First-principles data

CsKH6PbO6 (R3) by HSE06@PBE -> computed band gap 3.77 eV
CdNiCl4 (C2/m) by LDA -> computed band gap 0.74 eV
BaSrZr2O6 (P4/mmm) by LDA -> computed band gap 3.18 eV
zincblende AgI, +1.5% (001) biaxial strain by PBE+D4 -> computed band gap 1.31 eV [observed: unstrained AgI (zincblende, F-43m): band gap 2.8 eV]
Ag4FCl3 (P4/mmm), -0.5% (110) biaxial strain by PBE+D3(BJ) -> computed band gap 0.64 eV
Ba2ScTaO6 (P4/mmm), on the lattice of Ba2AlTaO6 by HSE -> computed band gap 2.33 eV [observed: unstrained Ba2ScTaO6 (Fm-3m): band gap 4.66 eV (powder, diffuse reflectance)]
CrFeHgZn (P4mm), pressurized to 2 GPa by RPBE (remark: not the ground state; doubtful: it relaxed to a cell whose proportions differ from the given one's by over 8%) -> computed band gap 0.00 eV
In2Pb (Fm-3m) by GGA-PBEsol -> computed band gap 0.00 eV
Li2Co3NbO8 (R-3m), uniaxial [1-100] strain of -1% by GGA-PBE -> computed band gap 0.82 eV
Ca3Sn2O7 (Cmcm) by PBE0@PBE -> computed band gap 4.95 eV
In2PSb (R3m), +1.5% axial strain along [0001] at fixed cross-section by vdW-DF-cx -> computed band gap 0.00 eV
WZ GaAs by GW (G0W0 from PBE) -> computed band gap 0.57 eV [observed: GaAs (F-43m): band gap 1.43 eV (bulk)]
TiTaCo6 (P4/mmm), +4.5% biaxial strain in the (100) plane by TPSS -> computed band gap 0.00 eV
Sn2SSe3, two-dimensional crystal by PW91 -> computed band gap 0.81 eV
W3MoO12 (Pmm2), +1.5% biaxial strain in (100), no Poisson relaxation by GGA-PBEsol -> computed band gap 0.30 eV
InAlO3 (R-3c) by PW91 -> computed band gap 1.86 eV
CaSnCl4 (P4/nmm), pressurized to 3 GPa by HSE06@PBE -> computed band gap 3.61 eV
VTaSi2 (Pmm2) by AM05 -> computed band gap 0.00 eV
Pb2SSe (Amm2) by rev-vdW-DF2 -> computed band gap 0.74 eV [observed: PbS0.5Se0.5 (alloy, Fm-3m): band gap 0.33 eV (300 K)]
TiZr2S6, two-dimensional crystal, +2.4% in-plane uniaxial strain perpendicular to the shortest lattice vector by GGA-PBE -> computed band gap 0.63 eV
TaWN2 (Imm2), +6.75% shear deformation between [100] and [001] by LAK -> computed band gap 0.00 eV
Si2N2O (Cmc2_1), pressurized to 5 GPa by HSE06@PBE -> computed band gap 6.75 eV
Ti2SiGeO8 (Immm), +1.5% (001) biaxial strain by GGA-PBEsol -> computed band gap 1.10 eV
Si2GeO6 (C222) by HSE -> computed band gap 6.56 eV
Ru7Rh3 (P3m1), +3% biaxial strain in (10-10), no Poisson relaxation by GGA-PBE -> computed band gap 0.00 eV
LiBO2 (P21/c), at 2 GPa by GGA-PBEsol -> computed band gap 5.98 eV [observed: LiBO2 (P21/c) at ambient pressure: optical gap 7.56 eV (vacuum-UV transmission cutoff)]
LaPrCl6 (P-6), +1.6% (0001) biaxial strain by HSE -> computed band gap 4.51 eV
rhombohedral LaAlO3, uniaxial [11-20] strain of +0.75% by PBE0 -> computed band gap 5.99 eV [observed: unstrained LaAlO3 (R-3c): band gap 5.6 eV (single crystal, optical measurement)]
Ag2Se (Pn-3m) by GGA-PBE -> computed band gap 1.48 eV [observed: Ag2Se (P212121): band gap 0.2 eV (polycrystal)]
HfPtS2Se2 (Pm), +3% shear strain between [010] and [100] by GW (G0W0 from PBE) -> computed band gap 1.08 eV
InGaSe2, sheet, +0.8% uniaxial strain in its plane, at right angles to a shortest lattice vector by HSE06+D3(BJ) (remark: doubtful: the step to a band edge, which was taken from another method's bands, may not hold here) -> computed band gap 2.16 eV
Sr2TiSnO6 (P4/mmm), pressurized to 2.5 GPa by GGA-PBEsol -> computed band gap 2.95 eV